{"formula": "Bi2MoO6", "sg": "Cmce", "xc": "HSE06@PBE", "calculated band gap [eV]": 1.02, "measured": "Bi2MoO6 (orthorhombic gamma (Aurivillius), Pca21): band gap 2.64 eV (powder, UV-visible diffuse reflectance)"}
{"formula": "alpha-Bi2Se3", "case": "biaxial ε_∥ = +0.8%, (0001) plane", "xc": "HSE06@PBE", "calculated band gap [eV]": 0.48, "measured": "unstrained Bi2Se3 (quintuple-layer structure, R-3m): band gap 0.3 eV (ARPES)"}
{"formula": "ScGaAl2O6", "sg": "R3", "xc": "HSEsol", "calculated band gap [eV]": 5.88}
{"formula": "corundum-type In2O3", "xc": "HSE06@PBE", "calculated band gap [eV]": 2.71, "measured": "optical gap 3.7 eV (corundum (α))"}
{"formula": "KNaSeO4", "sg": "P-3m1", "xc": "optB88-vdW", "calculated band gap [eV]": 3.65}
{"formula": "NiSi2", "sg": "Fm-3m", "case": "biaxial ε_∥ = -1.5%, (111) plane", "xc": "r²SCAN", "calculated band gap [eV]": 0.00}
{"formula": "ordered Ga0.5Al1.5O3", "sg": "R-3", "case": "ordered R-3 structure with 50% unlike-atom pairs", "xc": "GGA-PBE", "calculated band gap [eV]": 4.57, "measured": "Ga0.5Al1.5O3 (alloy, R-3c): band gap 7.88 eV (film, XPS energy-loss onset)"}
{"formula": "Nb2SnO6", "sg": "P-3m1", "xc": "GW (G0W0@PBE)", "calculated band gap [eV]": 1.97, "measured": "Nb2SnO6 (C2/c): band gap 2.4 eV"}